Computed values

HISS gives Ba2AgAuSb2 (Pc, no. 7) (+1% uniaxial strain along [100]) a calculated bandgap of 0.53 eV. rVV10 predicts that Rh2Cl2IBr3 (P1) has a B0 of 25 GPa. r2SCAN+SOC gives Hf2NbAu (P4/mmm, no. 123) a calculated bandgap of 0.00 eV. DFT (r2SCAN) predicts that Ba2La2InGa3Al4 (I4mm, no. 107) (remark: without LO-TO splitting) has a highest-frequency Γ mode without LO–TO splitting of 281 cm^-1. In the lab, InN (F-43m) shows a highest zone-centre phonon of 457 cm⁻¹ (film, Raman scattering). vdW-DF3-opt2 gives B1 indium nitride (+6.75% shear strain between [110] and [001]) (remark: without LO-TO splitting) a highest-frequency Γ mode without LO–TO splitting of 263 cm^-1. HISS gives In2Au3As5 (R3m, no. 160) (on the lattice of In2Au3Sb5) a calculated bandgap of 0.00 eV. PET-OMAD-S (machine-learned potential) predicts that Zn2Al (C2/m, no. 12) (remark: doubtful: it relaxed to a cell whose proportions differ from the given one's by over 8%) has an average volume per atom of 14.9 Å3/atom. Experiment gives YB2 (P6/mmm) a volume of 12.12 Å³/atom (diffraction). rMS-RPBEl gives AlB2-type yttrium diboride an average volume per atom of 12.2 Å3/atom. DFT-PBEsol gives ZrRuAl2 (Cmcm, no. 63) a density of states N(E) averaged over approximately EF ± 0.2 eV of 0.884 states/eV per atom. DFT (r2SCAN) gives Rb2NaNbSe4 (I-42m) an E_form of -1.28 eV atom⁻¹. DFT (r2SCAN) predicts that BeCuAuSiSe4 (I-4, no. 82) has an electron effective mass of 0.13 m_0. r2SCAN-L gives In3AlSe6 (R3, no. 146) (-1.5% biaxial strain in the (0001) plane) (remark: doubtful: the gap is so narrow that the bands may be crossed or inverted) a calculated bandgap of 0.12 eV.